Calculated properties

Calculations on NaClF (I4/mmm) with WC yield an average electron effective mass of 0.93 m_e.

Calculations on Fr2AsOF5 (#107) (-1.6% [110] uniaxial strain) with DFT (PBEsol) yield an average electron effective mass of 0.75 m_e.

With DFT (LDA), we obtain for C18H10F3NO6S4 (#2) (at p = 1 GPa) a calculated band gap of 0.84 eV.

Calculations on AgNaAl2Te4 (I-4) with DD-r²SCANH yield a calculated direct band gap of 2.701 eV.

Calculations on NiPt (#38) (+1% [001] uniaxial strain) with DFT (PBEsol) yield a volume of 13.0 Å³ per atom.

With TM, we obtain for CrPt5 (#123) a volume of 14.4 Å³ per atom.

With N12, we obtain for In4ZrTe4 (P-1) (+1% uniaxial strain along [001]) a strain energy of 0.301 meV per atom and an axial stress under uniaxial loading (tensile positive) of 0.394 GPa.

With DFT (PBEsol), we obtain for copper molybdate-III (#2) (ε_biax = +1% in the (001) plane) (remark: doubtful) a volume of 11.0 Å³ per atom. Experimentally, unstrained CuMoO4 (P-1) has a volume of 11.13 Å³/atom (diffraction).

Calculations on NiAgF4 (#12) (keeping the PdAgF4 lattice) with SCAN+rVV10 yield a net magnetization of 0.17 μ_B/atom.

With r²SCAN+rVV10, we obtain for Mo2ZrSe5Te (#156) a volume of 22.8 Å³ per atom.

With vdW-DF2, we obtain for Ti2Sn2SSe7 (P3m1) an electronic density of states near the Fermi level (within about 0.4 eV) of 0.511 states/eV per atom.

Calculations on cinnabar (mercury sulfide) (#154) (at p = 0.5 GPa) with HSE06+D3 yield a cell parameter a of 4.225 Å, a cell length c of 9.554 Å, a D_calc of 7.847 g/cm^3, an average nearest-neighbor distance of 2.371 Å, a min. S–1NN distance of 2.371 Å and a distance from sulfur to the furthest atom in its first coordination sphere of 2.371 Å. As measured, HgS (cinnabar, P3121) at ambient pressure has a = 4.149, c = 9.495 Å (298 K, X-ray diffraction). As measured, HgS (red, P3121) at ambient pressure has a density of 8.09 g/cm³ (298 K).

With hybrid DFT (HSE06), we obtain for Ag2TaNbO6 (#146) a volume of 12.2 Å³ per atom.

Calculations on Zr4FeCo (#97) with DFT (r2SCAN) yield a R(589 nm) of 60.85 %, a refractive index at a wavelength of 589 nm of 3.272, an extinction coefficient at 589 nm of 3.896, a refractive index at a wavelength of 193 nm of 1.055 and an extinction coefficient at 193 nm of 2.342.

Calculations on Ta4Fe2NiPtSn4 (#82) with MACE-MPA-0 (machine-learned potential) yield a C44 of 56.67 GPa, a VRH Poisson's ratio of 0.357, a polycrystalline longitudinal sound velocity of 4.837 km/s, a polycrystalline transverse sound velocity of 2.280 km/s and a Debye temperature ΘD from the average sound velocity of 290.0 K.

With MACE-MPA-0 (machine-learned potential), we obtain for ZrS (zirconium monosulfide) (#129) (uniaxial strain ∥ [100]: +2%, transverse dimensions constant) a strain energy of 4.891 meV per atom and an axial stress under uniaxial loading (tensile positive) of 4.192 GPa.

With PET-OMat-S (machine-learned potential), we obtain for Ga4In4P5As3 (#25) a lowest Γ-point phonon frequency excluding acoustic modes (imaginary reported as negative) of 43.32 cm^-1.

Calculations on HgZn5Se4Te2 (#157) with DFT (PBEsol) yield an enthalpy of formation of -0.49 eV atom⁻¹.

With DFT (PBEsol), we obtain for In5AsAlP7 (#160) (biaxially strained by -3% in the (0001) plane, cell otherwise fixed) an electronic density of states near the Fermi level (within about 0.4 eV) of 0.160 states/eV per atom, a strain energy of 25.21 meV per atom and an average in-plane stress (tensile positive) of -5.875 GPa.

Calculations on Y2Cu4Sb5 (#139) with DFT (PBEsol) (remark: without LO-TO splitting) yield a top zone-centre optical mode of 205 cm^-1.

Calculations on La4AsP2Se (#10) with MACE-MPA-0 (machine-learned potential) yield an arithmetic mean of the Voigt and Reuss shear moduli of 42.51 GPa, a Young's modulus E in the Hill approximation of 106.0 GPa, a VRH Poisson's ratio of 0.247, a polycrystalline longitudinal sound velocity of 4.736 km/s, a polycrystalline transverse sound velocity of 2.746 km/s and a Debye temperature ΘD from the average sound velocity of 297.4 K.

Calculations on Sc3CoGa3Ge2 (#189) with PET-OMat-S (machine-learned potential) yield an arithmetic mean of the Voigt and Reuss shear moduli of 59.24 GPa, a Young's modulus E in the Hill approximation of 146.9 GPa, a C11 of 156.9 GPa, a C12 of 56.07 GPa, a C13 of 62.95 GPa and a C33 of 169.1 GPa.

With r²SCANh, we obtain for KCO2H (#63) (ε_biax = -1% in the (100) plane) a calculated direct band gap of 5.816 eV and a median optical transition energy E_med of 14.42 eV.

Calculations on LiHfIrGe (F-43m) with MACE-MPA-0 (machine-learned potential) yield a polycrystalline longitudinal sound velocity of 4.903 km/s, a polycrystalline transverse sound velocity of 2.370 km/s and a Debye temperature ΘD from the average sound velocity of 320.5 K.

Calculations on Hf4Ru3Zn (#123) (at p = 4 GPa) with r²SCAN+SOC yield a volume of 16.7 Å³ per atom.

With DFT (PBEsol), we obtain for Cs2MnF6 (cesium hexafluoromanganate(IV)) (#164) (ε_biax = +1% in the (0001) plane) a cell parameter a of 6.121 Å, a cell length c of 4.945 Å, a D_calc of 4.499 g/cm^3, an average nearest-neighbor distance of 2.107 Å, a min. Cs–1NN distance of 3.101 Å and a distance from cesium to the furthest atom in its first coordination sphere of 3.198 Å. Experiment gives unstrained Cs2MnF6 (K2PtCl6 type, Fm-3m) a density of 4.068 g/cm³ (X-ray density).

With DFT (r2SCAN), we obtain for BeCu2GeS4 (#39) an enthalpy of formation of -0.62 eV atom⁻¹.

Calculations on ZrHfO4 (#166) with DFT (LDA) yield an enthalpy of formation of -4.04 eV atom⁻¹.

Calculations on TaCu6Al5 (#65) (ε_biax = +0.8% in the (001) plane) with PET-OMAD-S (machine-learned potential) yield a strain energy of 0.547 meV per atom and an average in-plane stress (tensile positive) of 0.848 GPa.

With r²SCAN+D3(BJ), we obtain for C7H8Se (#4) (at p = 2 GPa) (remark: doubtful: two programs disagree under rVV10) a cell parameter a of 5.342 Å.

With DFT (PBEsol), we obtain for YAuO2 (#194) a lowest Γ-point phonon frequency excluding acoustic modes (imaginary reported as negative) of 23.70 cm^-1, an average high-frequency dielectric constant of 5.696, a directionally averaged long-wavelength refractive index of 2.387 and a Δn (ne − no) of -0.137.

Calculations on Ge7Si (#8) (+0.75% [100] uniaxial strain) with Tersoff (force field) yield a volume of 22.4 Å³ per atom.